compound	space group	case	functional	mean atomic volume [A^3/atom]	measured
In₃Al₂N₂P₃	R3m	+1.2% uniaxial strain along [1-100]	PET-OMAD-S (machine-learned potential)	19.2	-
ScAu₅	P-62m	-	revTPSS	17.4	-
Rb₂HgGeSe₄	I-42m	-1.5% biaxial strain in the (100) plane	PET-OMat-S (machine-learned potential)	31.0	-
CdSnZn₂Te₄	C2/m	+2% biaxial strain in the (010) plane	r2SCAN meta-GGA	27.1	-
Zn₅S₃SeTe	R3m	-	HSE06 hybrid DFT	22.3	-
ordered Cd₀.₅Hg₀.₅Se	P3m1	4 + 4 superlattice	DFT (PBEsol)	28.5	-
ordered AlP₀.₅Sb₀.₅	P3m1	-	r2SCAN meta-GGA	24.7	-
Cs3H2F	Immm	at 1.5 GPa	r2SCAN meta-GGA	27.6	-
KTlO₂	P-3m1	-	r2SCAN meta-GGA	16.0	-
Pb₃S₂Se	C2/c	-	r2SCAN meta-GGA	27.6	-
Heusler TiPd2Sn	Fm-3m	-	PET-OMat-S (machine-learned potential)	16.9	-
cubic BAs	F-43m	-	WC	13.7	volume = 13.63 Å³/atom (diffraction)
NaTlS	P4/nmm	-	rev-vdW-DF2	25.2	-
wurtzite MgO	-	-	DFT (PBEsol)	11.8	MgO (Fm-3m): volume = 9.33 Å³/atom (diffraction)
TaTi₃Au₂	Amm2	-	r2SCAN meta-GGA	17.1	-
InGa₂AlP₄	P-42m	-	PBEsol+D3(BJ)	21.2	-